First-principles data

At the EAM (force field) level, fcc Cu shows a G_Hill of 47.98 GPa, a modulus of elasticity (Hill average) of 129.0 GPa, an elastic stiffness c11 of 170.0 GPa, an elastic stiffness c12 of 121.8 GPa and an elastic stiffness c44 of 75.83 GPa. Measurements on Cu (Fm-3m) find a shear modulus of 44.1 GPa (291 K), a Young's modulus of 117 GPa (bulk material), a C11 of 170 GPa (single crystal, 300 K, ultrasonic pulse-echo), a C12 of 124.9 GPa (single crystal, extrapolated to 0 K) and a C44 of 75.3 GPa (fcc).
According to GGA-PBEsol, In2GeSiO7 in No. 8 ((001) in-plane biaxial strain of +0.8%) has a maximum first-shell O–neighbour separation r_max of 1.760 Å and a strain perpendicular to the (001) plane of -0.831 %.
According to GGA-PBE, CdIn2SiO6 in No. 123 (at p = 16 GPa) (remark: doubtful) has an a of 3.818 Å, a shortest O nearest-neighbour distance of 1.649 Å and a maximum first-shell O–neighbour separation r_max of 1.909 Å.
According to GGA-PBEsol, half-Heusler TiCoSb in No. 216 (-2.4% [110] uniaxial strain) has a theoretical electronic band gap of 1.0 eV.
At the Stillinger-Weber (force field) level, the cadmium zinc sulfide Cd6ZnS7 in No. 8 ([100]–[010] shear strain: +1.12%) shows an energy difference ΔE with respect to the unstrained lattice of 0.394 meV/atom and a shear stress σs of 0.469 GPa.
At the MACE-MPA-0 (machine-learned potential) level, Sc2PN in No. 123 shows an elastic stiffness c44 of 68.34 GPa, a Poisson's ratio (Hill) of 0.231, a longitudinal wave velocity of the polycrystalline aggregate of 8.251 km/s, a transverse wave speed cT in a polycrystalline solid of 4.879 km/s and a Debye temperature from elastic constants of 646.6 K.
According to rSCAN, the scandium titanium aluminum oxide ScTiAl2O6 in No. 164 (same cell size and shape as ScYAl2O6) has a DOS within ~0.2 eV of EF of 0.257 states/eV per atom, a spin polarization near EF of 100 % and a max. atomic spin moment ms of 0.894 μB.
At the SevenNet-l3i5 (machine-learned potential) level, PNbO4 in No. 65 shows a G_Hill of 100.5 GPa and a modulus of elasticity (Hill average) of 270.4 GPa.